DFT results

crystal	symmetry	case	theory	remark	V/N [Å3/atom]	measured
Li2GaAlO4	C2/m	-	GGA-PBE	-	9	-
Ga4AlP5	Imm2	-1.2% biaxial strain in the (001) plane	GFN1-xTB (tight binding)	-	22	-
Al2S3	R-3c	-	GGA-PBEsol	-	17	-
wurtzite SiC	-	starting from the wurtzite structure	Tersoff (force field)	-	10	volume = 10.34 Å³/atom (diffraction)
β-quartz GeO2	-	-	GGA-PBE	-	17	GeO2 (P42/mnm): volume = 9.26 Å³/atom (diffraction)
W2TiMoSe8	Pmm2	-	GFN1-xTB (tight binding)	doubtful: it relaxed to a cell whose proportions differ from the given one's by over 8%	19	-
Pb2HfTiO6	R3m	-	PET-OMat-S (machine-learned potential)	-	14	-
rutile VO2	P4_2/mnm	-	GGA-PBE	-	10	volume = 9.77 Å³/atom (diffraction)
Ga3AlN4	Pmm2	-	GGA-PBEsol	-	11	-
SiH	P-3m1	-3% biaxial strain parallel to (0001)	PET-MAD-S 1.6+D3(BJ) (machine-learned potential)	-	16	unstrained SiH (P-3m1): volume = 17.15 Å³/atom (diffraction)
CoSO4	Cmcm	at 1.5 GPa	r²SCAN	-	11	CoSO4 (Pnma) at ambient pressure: volume = 11.45 Å³/atom (diffraction)
L12 Pt3Fe	Pm-3m	-	r²SCAN	not the ground state	15	volume = 14.42 Å³/atom (diffraction)